At the r²SCAN+SOC level, intermetallic TaAgInSn [Pmmm] shows an atomic volume of 19.7 A^3/atom. According to GFN1-xTB (tight binding), In2PAs [Pmn21] has an atomic volume of 27.3 A^3/atom. According to PET-OMat-S (machine-learned potential), RbKZn2As2 [P-3m1] has an atomic volume of 28.5 A^3/atom. In experiments on NiB (Cmcm), the volume is 8.02 Å³/atom (diffraction). At the r²SCAN+rVV10+SOC level, CrB-type nickel monoboride shows an atomic volume of 7.9 A^3/atom.